Calculated properties

optPBE-vdW run on Pd3Sb4Sr2Zr (No. 115) finished: density of states within about 0.2 eV of the Fermi energy = 0.420 states/eV per atom
rSCAN run on Ti3Cu (Pm-3m), -1% biaxial strain in the (110) plane finished: density of states within about 0.2 eV of the Fermi energy = 1.518 states/eV per atom, avg. Fermi velocity v_F = 1.681 10⁵ m/s
PET-OMat-S (machine-learned potential) run on CGaTaZr (No. 187) finished: VRH shear modulus G = 92.98 GPa, modulus of elasticity (Hill average) = 230.8 GPa, maximum zone-centre vibrational frequency of the computational cell = 637.3 cm⁻¹, ΔE relative to the P-3m1 ordered structure (0% unlike pairs) = 9.220 meV per atom, polycrystalline Poisson's ratio ν (Hill average) = 0.241, aggregate compressional wave velocity V_P = 5.394 km s⁻¹
BEEF-vdW run on B3N2P (No. 42) finished: threshold energy for strong absorption (10 per micrometer) = 2.342 eV, power reflection coefficient at 589 nm = 28.80 %, n at 589 nm = 3.317, extinction coefficient κ (λ = 589 nm) = 0.026, n at 193 nm = 1.716, extinction coefficient κ (λ = 193 nm) = 0.768
rev-vdW-DF2 run on HfS4Se6Sn4 (No. 156), +1% biaxial strain in the (0001) plane finished: average volume per atom = 25.0 A^3/atom
HSE06 run on MgGaScSe2STe (P1), on the lattice of MgGaAlSe2STe finished: mean nearest-neighbor separation = 2.412 angstrom, average Sc-site bond length (4 nearest neighbors) = 2.572 angstrom
rMS-RPBEl run on Fe4N3 (No. 139), spins ferromagnetic finished: calculated bandgap = 0.00 eV
rVV10 run on Pt2Se7TeV2 (No. 156), spins alternating (10-10) planes finished: calculated bandgap = 0.00 eV
HSEsol run on C6H16ClIN2Zn (No. 15) finished: calculated minimum direct band gap = 5.837 eV
PBEsol run on Rb2SnTe4Zn (No. 121), on the lattice of Rb2CdSnTe4 finished: calculated minimum direct band gap = 0.955 eV
LDA run on CaH4K2 (No. 139) finished: average volume per atom = 18.0 A^3/atom
PET-OMat-S (machine-learned potential) run on NbRh (P4/mmm) finished: K_0 = 209 GPa
PET-MAD-S 1.6 (machine-learned potential) run on stannite-type Cu2SiTe4Zn, -1.5% uniaxial strain along [110] finished: strain energy = 1.322 meV per atom, longitudinal stress in uniaxial tension (+) or compression (−) = -1.046 GPa
BLYP run on barium iron tantalate (No. 123), +0.8% biaxial strain in the (001) plane (remark: not the ground state) finished: total magnetic moment per atom = 0.43 μ_B/atom
rVV10 run on Se2Zr3 (No. 139), at 3 GPa finished: density of states within about 0.2 eV of the Fermi energy = 0.443 states/eV per atom
SevenNet-0 (machine-learned potential) run on Pd3CuIn2 (P3m1) finished: lowest Γ-point phonon frequency excluding acoustic modes (imaginary reported as negative) = 43.57 cm⁻¹
r2SCAN run on Li2S6Sc2Si (No. 9) (remark: doubtful) finished: average electron effective mass = 2.87 mₑ
r2SCAN run on Ba2Cu2HfS5 (No. 12) finished: θ_D from the mean sound velocity = 290.4 K
M11 run on BaCaCdSb2 (No. 36), +1% uniaxial strain along [100] finished: calculated minimum direct band gap = 5.383 eV
HISS run on LaScO3 (P2/c) finished: calculated bandgap = 5.57 eV; vs observed: LaScO3 (Pnma): band gap 6.0 eV (onset of optical conductivity)
LDA run on 2H delafossite silver aluminium oxide, -1.2% biaxial strain in the (11-20) plane finished: average volume per atom = 10.5 A^3/atom; vs observed: unstrained AgAlO2 (P63/mmc): volume 11.09 Å³/atom (diffraction)
PBEsol+D3(BJ) run on rubidium calcium hydride (No. 221), +0.8% biaxial strain in the (001) plane (remark: doubtful) finished: direction-averaged hole mass m_h (harmonic mean) = 1.168 mₑ
r2SCAN run on As2S2Se (No. 166), +1.5% biaxial strain in the (0001) plane, other dimensions held finished: direction-averaged hole mass m_h (harmonic mean) = 0.656 mₑ
PET-OMat-S (machine-learned potential) run on LaPbBi2 (P4/mmm) finished: C44 = 25.90 GPa, polycrystalline Poisson's ratio ν (Hill average) = 0.348, aggregate compressional wave velocity V_P = 2.672 km s⁻¹, polycrystalline shear wave velocity = 1.290 km s⁻¹, θ_D from the mean sound velocity = 136.7 K
HSE06 run on Cs3ErV2O8 (P-3m1) finished: total magnetic moment per atom = 0.21 μ_B/atom
r²SCAN+rVV10+SOC run on Ag4Ba2InSn3 (No. 115) finished: density of states within about 0.2 eV of the Fermi energy = 0.446 states/eV per atom
PBEsol+SOC run on BaCrNbO6Sr (No. 216), spins alternating (001) planes (remark: doubtful: it includes the strain energy of another functional's geometry) finished: total energy with respect to the ferromagnetically initialized calculation = -77.03 meV per Cr atom
LDA run on Cd2HgTe3 (No. 139) (remark: doubtful: it includes the strain energy of another functional's geometry) finished: E_f = -0.16 eV per atom
r²SCAN+D3(BJ) run on AlSe2Ta2 (No. 166) finished: density of states within about 0.2 eV of the Fermi energy = 0.443 states/eV per atom
HSE06 run on HNaTe (No. 11) finished: calculated minimum direct band gap = 3.009 eV, direction-averaged hole mass m_h (harmonic mean) = 0.672 mₑ, VRH shear modulus G = 5.80 GPa, modulus of elasticity (Hill average) = 15.33 GPa, polycrystalline Poisson's ratio ν (Hill average) = 0.322, aggregate compressional wave velocity V_P = 2.528 km s⁻¹
PBEsol run on AlFeGa4 (No. 140), +2% uniaxial strain along [110] finished: total magnetic moment per atom = 0.08 μ_B/atom
PBEsol run on violarite (FeNi2S4) (Fd-3m) finished: calculated bandgap = 0.00 eV